Computed values

compound & space group & system & functional & remark & result & lab value \\
\hline
Sr$_{3}$MgO$_{4}$ & Pm$\bar{3}$m & - & PBEsol+U & - & compression modulus 102 GPa & - \\
Ti$_{4}$C$_{3}$Pb & R$\bar{3}$m & - & PET-OMAD-S (machine-learned potential) & - & minimum optical phonon frequency ω$_{min}$ at the Γ point (imaginary modes negative) 55.67 cm^-1 & - \\
Ag$_{3}$AuCd$_{2}$O$_{8}$ & P$\bar{1}$ & - & HSE06 & - & theoretical minimum direct band gap 2.246 eV & - \\
cubic double perovskite Ba$_{2}$YNbO$_{6}$ & - & - & GW (G₀W₀@PBEsol) & - & theoretical electronic band gap 4.53 eV & band gap = 3.8 eV (powder, diffuse reflectance) \\
Ba$_{2}$ZnMg & Imm2 & - & HSE12s+SOC & - & density of electronic states g(E) within roughly 0.2 eV on either side of the Fermi level 0.973 states/eV per atom; mean carrier speed at the Fermi energy 3.382 10⁵ m/s & - \\
CrNi$_{3}$S$_{4}$ & P$\bar{4}$3m & - & HSEsol & - & theoretical electronic band gap 0.00 eV & - \\
Cu$_{3}$Ag & P6$_{3}$/mmc & - & EAM (force field) & - & minimum optical phonon frequency ω$_{min}$ at the Γ point (imaginary modes negative) 51.67 cm^-1 & - \\
Ca$_{2}$In & Cmcm & - & PBEsol+D3(BJ) & doubtful: the cell's symmetry or starting geometry may have kept it from a lower structure & density of electronic states g(E) within roughly 0.2 eV on either side of the Fermi level 0.763 states/eV per atom & - \\
Ni$_{8}$Zn & I4/mmm & - & LDA & - & magnetic moment per atom 0.38 μ_B/atom & - \\
chalcopyrite CdSiAs$_{2}$ & - & -0.75% biaxial strain in the (100) plane & PBEsol & - & conduction-band effective mass 0.05 m_e & - \\
YAgS$_{2}$ & C2/m & - & PBEsol & - & volume 22.2 Å^3/atom & - \\
Mg$_{2}$Pb$_{3}$S$_{3}$Se$_{2}$ & Imm2 & at 2 GPa & HSE06 & - & theoretical minimum direct band gap 1.161 eV & - \\